Simulation summary

- NaO (sodium peroxide) (space group Immm, orthorhombic): DFT-HSE06 cell volume per atom 13.1 A^3/atom; vs experiment: NaO (P-62m): volume = 12.48 Å³/atom (diffraction)
- Sr-Au-Zn-Ga compound Sr$_{2}$Au$_{3}$ZnGa$_{4}$ (space group P-4m2, tetragonal), neutral Au-on-Zn antisite (AuZn), 40-atom cell: r2SCAN+rVV10+SOC average DOS within approximately ±0.4 eV of the Fermi level 0.422 states/eV per atom
- HfNbTi2O8 (space group Pmm2), neutral O vacancy (site 5 of 8), 24-atom cell, from the pure elements: DFT-HSE06 (remark: doubtful: it includes the strain energy of another functional's geometry) formation energy E$_{f}$ 5.62 eV
- Pt-Ni-Cu-Al compound PtNi$_{3}$CuAl$_{3}$ (space group P4mm, tetragonal), Co-for-Pt substitution (CoPt), 1 in 4: DFT (LDA) (remark: doubtful: it includes the strain energy of another functional's geometry) substitution energy E$_{sub}$ 0.97 eV
- Y-Ag-Al compound YAg$_{6}$Al$_{4}$ (space group P-6m2, hexagonal), neutral missing Al atom (VAl) (10-fold site), 33-atom cell, from the pure elements: DFT-PBEsol (remark: doubtful) formation energy E$_{f}$ 1.38 eV
- Ti$_{2}$VMoC$_{4}$ (titanium vanadium molybdenum carbide) (space group R3m, rhombohedral), (11-20) slab, 6.0 Å film: DFT-r2SCAN theoretical bandgap energy 0.00 eV
- Cu3Ti-type SnCu$_{3}$, (001) slab, 14.3 Å film: DFT-r2SCAN work function φ 4.56 eV
- TiCrCl$_{6}$ (titanium chromium chloride), ultrathin sheet: DFT-PBEsol mean in-plane stiffness (2D Young's modulus) 22.83 N/m, largest single-site spin moment (m$_{max}$) 2.844 μB
- HfPo (space group P63/mmc), (11-20) surface, 7.4 Å film: DFT-r2SCAN mean nearest-neighbour distance 2.873 Å, slab thickness between the outermost nuclei 6.297 Å, smallest interatomic separation 2.790 Å
- L21 InCu$_{2}$Nd: LDA+U average DOS within approximately ±0.2 eV of the Fermi level 1.844 states/eV per atom, mean Fermi velocity ⟨v$_{F}$⟩ 1.736 10⁵ m/s, spin polarization P close to the Fermi level 56.87 %, largest single-site spin moment (m$_{max}$) 3.389 μB
- MoKRbCl$_{4}$Br$_{2}$ (space group C2, monoclinic): PET-OMat-S (machine-learned potential) cell volume per atom 31.2 A^3/atom
- Au7Zn2Ga2 (space group Imm2): DFT-PBEsol formation enthalpy -0.14 eV per atom
- Rb$_{3}$HCl$_{2}$ (space group P-3m1, trigonal), (11-20) slab, 9.0 Å film: mBEEF (remark: doubtful: it includes the strain energy of another functional's geometry) specific surface energy 0.27 J/m^2
- V-Rh-Co compound V$_{4}$Rh$_{4}$Co (space group I4/mmm, tetragonal), Au-for-Rh substitution (Au$_\text{Rh}$), 1 in 12: DFT-r2SCAN unit-cell edge length a 8.073 Å, length of lattice vector c 3.650 Å, average of the 12 shortest interatomic distances from the doping site 2.683 Å, ΔV/V (per-atom volumes) 0.896 %
- Sc-Pd-Sn compound Sc$_{2}$Pd$_{2}$Sn (space group P4/mbm, tetragonal), (100) slab, 15.0 Å film: DFT-r2SCAN work function φ 3.45 eV
- BiGa$_{2}$SbO$_{8}$ (space group Cmmm, orthorhombic), neutral Ga-on-Bi antisite (GaBi), 48-atom cell, from the pure elements: r2SCAN+D4 formation energy E$_{f}$ 0.48 eV
- Ni3Te2Se4 (space group C2/m): SevenNet-l3i5 (machine-learned potential) formation enthalpy -0.26 eV per atom
- Ta-Ir compound TaIr (space group Pmma, orthorhombic), As-for-Ir substitution (AsIr) (site 1 of 2), 1 in 12: DFT-HSE06 substitution energy E$_{sub}$ 1.56 eV
- Pd9CuBi2 (space group P4/mmm): DFT-r2SCAN average DOS within approximately ±0.4 eV of the Fermi level 0.631 states/eV per atom
- MnFeHfSi$_{2}$ (manganese iron hafnium silicide) (space group I-4m2, tetragonal), (100) slab, 3.7 Å film: DFT-r2SCAN (remark: doubtful: it includes the strain energy of another functional's geometry) specific surface energy 2.25 J/m^2
- Zr$_{2}$VSe$_{6}$ (zirconium vanadium selenide) (space group R-3, rhombohedral), ultrathin sheet, 1 layer: HSE06+D3(BJ) (remark: doubtful: it includes the strain energy of another functional's geometry) formation enthalpy -1.10 eV per atom
- ScAlGe (space group P4/nmm), (100) surface, 15.4 Å film: DFT-PBEsol specific surface energy 1.32 J/m^2
- Cd$_{4}$MgS$_{3}$Te$_{2}$ (space group I-4m2, tetragonal): DFT-HSE06 theoretical smallest valence-to-conduction band gap at the same k-point 1.744 eV
- Ba-Pd-In compound Ba$_{2}$Pd$_{3}$In (space group R-3m, rhombohedral), neutral missing In atom (VIn), 24-atom cell: r2SCAN+SOC average DOS within approximately ±0.4 eV of the Fermi level 0.468 states/eV per atom
- ZnGeO3 (space group Pnma), In substituting for Ge, 1 in 8: HISS theoretical widest DOS gap near the Fermi level E$_{F}$ 4.272 eV, theoretical energy gap between occupied and unoccupied states 0.000 eV, total spin magnetic moment of the cell 1 μB, largest single-site spin moment (m$_{max}$) 0.209 μB
- Cu$_{2}$MgSiS$_{4}$ (space group Pmn2$_{1}$, orthorhombic), Re-for-Cu substitution (ReCu), 1 in 8: DFT-PBEsol total spin magnetic moment of the cell 2 μB
- Sr3NbAl2O9 (space group P-3m1): BLYP (remark: doubtful: it includes the strain energy of another functional's geometry) formation enthalpy -2.98 eV per atom
- Ti-Co compound TiCo (space group Pm-3m, cubic), Li-for-Co substitution (LiCo), 1 in 16: DFT-PBEsol (remark: doubtful) total spin magnetic moment of the cell 9.744 μB
- KTlO$_{2}$ (potassium thallium oxide) (space group R-3m, rhombohedral), Ga-for-Tl substitution (GaTl), 1 in 13: PBE0 theoretical widest DOS gap near the Fermi level E$_{F}$ 2.914 eV, theoretical energy gap between occupied and unoccupied states 2.914 eV
- RbGeO$_{6}$I (space group P312, trigonal), neutral native Ge interstitial (Ge$_\text{i}$), 27-atom cell, from the pure elements: DFT-PBEsol formation energy E$_{f}$ 0.35 eV
- Ti-Ta-Ir compound Ti$_{2}$TaIr, film with its surfaces parallel to the (110) planes, about 9 Å thick, with Ni for the outermost Ir: DFT-PBEsol work function φ 4.24 eV
- Ag3PS4 (space group Pmn21), Cr substituting for P, 1 in 4: DFT-PBEsol substitution energy E$_{sub}$ -0.08 eV